Computed values

PBEsol gives SnFe3 (space group Pm-3m) a net moment of 1.62 μB per atom. In experiments on SnFe3 (P63/mmc), the saturation moment per atom is 1.7 μB (single crystal, 2 K, SQUID magnetometry).
PBEsol gives K2NiPbO4 (space group P2/m) (spins alternating (010) planes) a net moment of 0.00 μB per atom.
HSE06 gives Sr3RuFe2O9 (space group P-3m1) a net moment of 0.80 μB per atom.
PBEsol gives Ru3Co3Ni (space group I4mm) (-3% biaxial strain in the (001) plane) a net moment of 0.46 μB per atom.
r2SCAN gives ZrMn2Pd9 (space group P4/mmm) (uniaxial strain ∥ [100]: +1.2%) a net moment of 0.77 μB per atom.
r2SCAN predicts that Co8Pt (space group I4/mmm) (+1% uniaxial strain along [110], other dimensions held) has a net moment of 1.67 μB per atom.
HSEsol gives La3Mg4Tb (space group P4/mmm) a net moment of 0.84 μB per atom.
r2SCAN predicts that MnSe (space group Cmcm) (remark: not the ground state) has a net moment of 2.50 μB per atom.
PBEsol gives FeMnPt3Ni (space group P4mm) (at 2 GPa) (remark: not the ground state) a net moment of 1.15 μB per atom.
r2SCAN predicts that Ba3RuFe2S9 (space group P-3m1) has a net moment of 0.77 μB per atom.
OFR2 gives PbMoF6 (space group R-3m) a net moment of 0.25 μB per atom.
PBEsol predicts that CrVO4-type PVO4 (AFM ↑↓↑↓) has a net moment of 0.00 μB per atom.
LDA predicts that Mn2CoS2O4 (space group Cm) has a net moment of 0.57 μB per atom.
HSE06 predicts that CdMnSn (space group P4/nmm) (remark: not the ground state) has a net moment of 0.00 μB per atom.
TM predicts that C14H8Fe2N6O4S4 (space group P-1) (at 2 GPa) has a net moment of 0.05 μB per atom.
BLYP predicts that Au5Ni4 (space group C2/m) (remark: doubtful) has a net moment of 0.13 μB per atom.
r2SCAN predicts that Ir3Co4Ni (space group P4mm) (at the lattice parameters of Ir3Co4Pt) has a net moment of 1.46 μB per atom.
MS1 gives Fe2Si (space group P-3m1) (-1% (0001) biaxial strain) (remark: doubtful) a net moment of 0.67 μB per atom.
PBEsol predicts that CaCuF6 (space group C2/m) (remark: doubtful: the run may have ended in a false, metastable or unconverged electronic or spin state) has a net moment of 0.00 μB per atom.
PBEsol+SOC predicts that FrCrSe2 (space group R-3m) has a net moment of 0.75 μB per atom.
WC gives Fe6IrSi (space group R-3m) a net moment of 1.78 μB per atom.
r2SCAN+SOC predicts that Co3CuN (space group Pm-3m) has a net moment of 0.99 μB per atom.
LDA predicts that CoPd (space group Pmma) (ε_biax = +3% in the (001) plane, all other strains zero) has a net moment of 1.11 μB per atom. As measured, unstrained CoPd (phase not stated) has a saturation moment per atom of 1.16 μB.
PBEsol gives FeRh (space group Pmma) (remark: not the ground state) a net moment of 1.02 μB per atom. In the lab, FeRh (CsCl-type, Pm-3m) shows a saturation moment per atom of 1.85 μB (polycrystal, 52.0 at.% Rh; high-temperature ferromagnetic phase, extrapolated to 0 K, magnetization).